First-principles data

Formula & Space group & Case & Theory & Remark & Result & experiment \\
\hline
CuGaSn & P4/nmm & - & SOGGA & - & density of states within about 0.2 eV of the Fermi level 0.371 states/eV per atom; Drude plasma energy (mean over directions) 7.801 eV; Drude plasma energy (in the basal plane) 8.153 eV; Drude plasma energy (along c) 7.044 eV; resistivity times mean free path, ρλ (mean over directions) 9.394 10⁻¹⁶ Ω m²; resistivity times mean free path, ρλ (in the basal plane) 8.617 10⁻¹⁶ Ω m² & - \\
SnBr2 & C2/m & at 6 GPa & rVV10 & - & theoretical band gap 1.14 eV & SnBr2 (Pnma) at ambient pressure: band gap = 3.4 eV (powder, 300 K, diffuse reflectance) \\
CdSbP & C2 & +1% uniaxial strain along [100] & MACE-MPA-0 (machine-learned potential) & - & lowest optical phonon at the zone centre (negative if imaginary) 36.83 cm⁻¹ & - \\
Ca₂HfSb₄Ta & P2/m & - & hybrid DFT (HSE06) & - & energy of formation -0.62 eV/atom & - \\
AsInSr & P3m1 & - & RPA@r2SCAN & - & energy of formation -0.78 eV/atom & - \\
In₅Ni₆Sn & R32 & +2.25% shear strain between [0001] and [1-100] & DFT (r2SCAN) & without LO-TO splitting & top optical phonon 228 cm-1 & - \\
MoTa₃W₄ & P4/mmm & - & hybrid DFT (HSE06) & - & density of states within about 0.2 eV of the Fermi level 0.430 states/eV per atom & - \\
AgAsGa₂Se₂ & I-4m2 & - & PBE0 & - & volume 24.3 Å³/atom & - \\
ordered Cd₀.₇₅Hg₀.₂₅S₀.₅Te₀.₅ & R3m & - & DFT (r2SCAN) & - & energy of formation -0.53 eV/atom & - \\
ordered In₀.₂₅Ga₀.₂₅Al₀.₅N & C2/m & - & hybrid DFT (HSE06) & - & volume 9.6 Å³/atom & - \\
HfAuZn & P-6m2 & - & hybrid DFT (HSE06) & - & density of states within about 0.2 eV of the Fermi level 0.479 states/eV per atom; mean Fermi velocity 6.433 10⁵ m/s & - \\
RbLi2ScP2 & P-3m1 & - & AM05 & - & energy of formation -0.78 eV/atom & - \\
ordered AgZnInTe₀.₅Se₂.₅ & P1 & - & HISS & - & energy of mixing from AgZnInTe3 and AgZnInSe3 in the Cm structure 6.904 meV/atom & - \\
MoAgNi2 & I-4m2 & on the lattice of MoRuNi2 & DFT (PBEsol) & - & resistivity times mean free path, ρλ (mean over directions) 9.799 10⁻¹⁶ Ω m²; resistivity times mean free path, ρλ (in the basal plane) 7.929 10⁻¹⁶ Ω m²; resistivity times mean free path, ρλ (along c) 18.55 10⁻¹⁶ Ω m² & - \\
Be₂BiSb₃Si₂ & C2 & - & SCAN+rVV10 & - & hole mass (harmonic mean over directions) 0.175 m_e; energy of mixing from BeSiSb2 and BeSiBi2 in the I-42d structure 1.249 meV/atom & - \\
As₂Ti & P6₄22 & - & hybrid DFT (HSE06) & - & volume 16.1 Å³/atom & - \\
Al₂As₂GaSb & P3m1 & - & DFT-LDA & - & energy of formation -0.32 eV/atom & - \\
S₂Zr & P6₃mc & - & GLLB-SC & - & theoretical smallest direct gap 2.940 eV & - \\
Cs₂OSb₂Te₃ & P1 & - & MS0 & - & energy of formation -0.78 eV/atom & - \\
ordered In₀.₅Al₀.₅BP₂ & Pm & - & hybrid DFT (HSE06) & - & theoretical smallest direct gap 0.993 eV & - \\
CaHfV2O8 & I-4m2 & - & DFT (PBEsol) & - & lowest optical phonon at the zone centre (negative if imaginary) 87.77 cm⁻¹; mean electronic relative permittivity 4.673; mean lattice thermal conductivity at 300 K 4.926 W/(m K); lattice thermal conductivity across the c axis at 300 K 4.649 W/(m K); lattice thermal conductivity along the c axis at 300 K 5.479 W/(m K); mean lattice thermal conductivity at 300 K with a single isotope of each element 4.934 W/(m K) & - \\
AsOS₂Sb & P4/nmm & - & r2SCAN+rVV10 & - & density of states within about 0.2 eV of the Fermi level 0.042 states/eV per atom & - \\
HfIrGa & F-43m & - & vdW-DF2 & - & energy of formation -0.66 eV/atom & - \\
ordered AlP₀.₅As₀.₅ & R3m & - & TASK & - & hole mass (harmonic mean over directions) 0.333 m_e & - \\